Q: What does HSE06 give for K3Ag2CdCl9 (potassium silver cadmium chloride) in P-3m1, trigonal?
A: The computed band-gap energy is 0.00 eV.

Task: estimate the HSE06 result for Ag3CrBr2F6 in P-1.
Answer: computed band-gap energy 0.00 eV

Task: estimate the HSE06 result for V4O5F7 in P1.
Answer: computed band-gap energy 2.47 eV

Task: estimate the HSE06 result for Y5BTe4 in I4, tetragonal.
Answer: computed band-gap energy 0.00 eV

Task: estimate the HSE06 result for Tl3ZnCl5 in I4/mcm.
Answer: computed band-gap energy 4.06 eV

Q: What does HSE06 give for MnF3 in C2/c?
A: The computed band-gap energy is 2.38 eV.

Task: estimate the HSE06 result for Mg2CrTa2O8 (magnesium chromium tantalum oxide) in P-1, triclinic.
Answer: computed band-gap energy 2.82 eV

Q: What does HSE06 give for EuRu2As2 (europium ruthenium arsenide) in I4/mmm, tetragonal?
A: The computed band-gap energy is 0.00 eV.

Task: estimate the r2SCAN+rVV10 result for K2OsI2Cl4 in C2/m, monoclinic.
Answer: computed band-gap energy 0.30 eV

Q: What does GW (G0W0@r2SCAN) give for orthorhombic zirconium(IV) nitride?
A: The computed band-gap energy is 1.94 eV.
As measured, it has a band gap of 1.8 eV (optical absorption).

Task: estimate the HSE06 result for rutile NbO2 in P42/mnm.
Answer: computed band-gap energy 0.00 eV
In the lab, NbO2 (I41/a) shows a band gap of 0.88 eV.

Task: estimate the HSE06 result for K3Bi3SnS8 in R-3m.
Answer: computed band-gap energy 1.92 eV

Q: What does HSE06 give for Ca3GdSb3 (calcium gadolinium antimonide) in Cc, monoclinic?
A: The computed band-gap energy is 0.88 eV.

Q: What does HSE06 give for Rb2S2O3·H2O in C2/m?
A: The computed band-gap energy is 4.81 eV.

Task: estimate the HSE06 result for RbInBr2 (rubidium indium bromide) in Pmmn, orthorhombic.
Answer: computed band-gap energy 3.26 eV

Task: estimate the HSE06 result for CaNbWO6 (calcium niobium tungsten oxide) in Pc, monoclinic.
Answer: computed band-gap energy 0.93 eV